First-principles data

PBE+D4 predicts that ordered In0.5Al0.5Sb [I-42d] (under biaxial strain of +2% in the (001) plane) has an elastic strain energy of 5.223 meV per atom and an average in-plane normal stress (+ tensile, − compressive) of 1.265 GPa. HSE06 gives AlSc5N6 [R32] a calculated band gap Eg of 1.74 eV. PET-OMat-S (machine-learned potential) gives RuZrC [P-62m] (remark: without LO-TO splitting) a highest-frequency Γ mode without LO–TO splitting of 420 cm^-1. PBE predicts that Ga7P6As [Imm2] (+2% uniaxial strain along [100]) has a longest Ga–X distance (X = first-shell neighbor) of 2.472 Å and an average Poisson strain of -0.429 %. PBE+U gives infinite-layer FeSrO2 (NSP calculation) (remark: doubtful: the cell isn't fully relaxed) a DOS near EF (about ±0.4 eV) of 1.017 states/eV per atom and a total energy with respect to the ferromagnetically initialised solution of 3479 meV per Fe atom. PET-OMat-S (machine-learned potential) predicts that CsYZr2O6 [P4/mmm] has a bulk elastic modulus of 150 GPa. rev-vdW-DF2 predicts that WTaSe2Te2 [P-6m2] (-3% strain along the [1-100] axis, no transverse cell relaxation) has an average nearest-neighbor distance of 2.652 Å, a d_min(Se–first shell) of 2.590 Å and a longest Se–X distance (X = first-shell neighbor) of 2.609 Å. PBE+D3(BJ) predicts that AlIn2As2Sb [P3m1] has an E_form of -0.14 eV per atom. PBEsol predicts that Ti2N2O [Cmc2_1] has an average volume per atom of 16.2 Å³ per atom. PBEsol gives Ti2ZrBa3O9 [Pmm2] (P = 3 GPa) an average volume per atom of 13.2 Å³ per atom. LDA gives InGaPAs [P-4m2] (-0.75% biaxial strain in the (001) plane) an electron band mass of 0.03 m₀. optB88-vdW predicts that IrRu2 [C2/c] has an average volume per atom of 14.1 Å³ per atom. PBE gives TiNb2Hf2C5 [I4mm] (P = 8 GPa) a calculated band gap Eg of 0.00 eV. PBE predicts that wurtzite GaSb [P63mc] has a softest optical mode frequency at q = 0 (negative if unstable) of 38.08 cm^-1. PBEsol predicts that Cd3PSb [P3m1] (at 2 GPa) has an average volume per atom of 22.9 Å³ per atom. LDA predicts that TaBiBa2O6 [I4/m] has a harmonic mean of the directional hole effective masses of 0.400 m₀. revPBE gives NiPt3Ge2Si2 [Pm] (under uniaxial strain of +2.4% in the [001] direction) an average volume per atom of 15.8 Å³ per atom. PBEsol gives paraelectric lithium niobate (P = 5 GPa) an average volume per atom of 10.3 Å³ per atom. In experiments on LiNbO3 (R-3c) at ambient pressure, the volume is 10.29 Å³/atom (diffraction). PBE gives Sr2HgCrS4 [P4/mmm] a largest on-site spin moment of 3.662 μB. HSEsol predicts that Ta2SrBa3O9 [P-3m1] has a calculated smallest direct gap of 5.056 eV. PBE0@PBE predicts that Mg2LaTe3F [P-6m2] (+2.4% biaxial strain in the (0001) plane, other dimensions held) has a calculated smallest direct gap of 3.334 eV. PBEsol gives NiAs-type titanium monosulfide an average volume per atom of 14.3 Å³ per atom. In experiments on it, the volume is 15.18 Å³/atom (diffraction). MACE-MPA-0 (machine-learned potential) gives Ni2CoFe2 [I4mm] a bulk elastic modulus of 167 GPa. r²SCAN predicts that tetragonal barium titanate [P4mm] (remark: doubtful) has a d_min(O–first shell) of 1.822 Å.